Computed values

GaGeO3 [P-31m] by r²SCAN => electronic dielectric permittivity εel (r2SCAN meta-GGA) 3.71
Cd2SnSiAs4 [I-4] by r²SCAN => electronic dielectric permittivity εel (r2SCAN meta-GGA) 12.58
Tl2Sn2S5 [C2/c] by r²SCAN => electronic dielectric permittivity εel (r2SCAN meta-GGA) 7.29
KSrNb2O6F [Imma] by r²SCAN => electronic dielectric permittivity εel (r2SCAN meta-GGA) 4.77
Cs2Pd3S4 [Fmmm] by r²SCAN => electronic dielectric permittivity εel (r2SCAN meta-GGA) 6.04
chalcopyrite CdSiAs2 [I-42d] by r²SCAN => electronic dielectric permittivity εel (r2SCAN meta-GGA) 11.38 [lab value: electronic permittivity 11.6 (in the basal plane)]
clinoenstatite-type magnesium metagermanate by r²SCAN => electronic dielectric permittivity εel (r2SCAN meta-GGA) 3.17
Na3PO4 [Pmn21] by r²SCAN => electronic dielectric permittivity εel (r2SCAN meta-GGA) 2.17
lanthanum orthotantalate (LaTaO4) [Pbcm] by r²SCAN => electronic dielectric permittivity εel (r2SCAN meta-GGA) 4.71 [lab value: LaTaO4 (monoclinic P21/c): electronic permittivity 4.63 (ceramic, 300 K, infrared reflectivity fit)]
inverse perovskite Sr3GeO [Pnma] by r²SCAN => electronic dielectric permittivity εel (r2SCAN meta-GGA) 11.23
La3BiO7 [Cmcm] by r²SCAN => electronic dielectric permittivity εel (r2SCAN meta-GGA) 4.59
zinc-blende gallium monoarsenide by r²SCAN => electronic dielectric permittivity εel (r2SCAN meta-GGA) 11.48 [lab value: electronic permittivity 10.89 (cubic)]
Ba2YInTe5 [Cmc2_1] by r²SCAN => electronic dielectric permittivity εel (r2SCAN meta-GGA) 7.33
Cu2Ga2TeS3 [C2] by r²SCAN => electronic dielectric permittivity εel (r2SCAN meta-GGA) 8.58
PtSi3P2 [P1] by r²SCAN => electronic dielectric permittivity εel (r2SCAN meta-GGA) 16.34
KSbP2Se6 [P2_1] by r²SCAN => electronic dielectric permittivity εel (r2SCAN meta-GGA) 6.74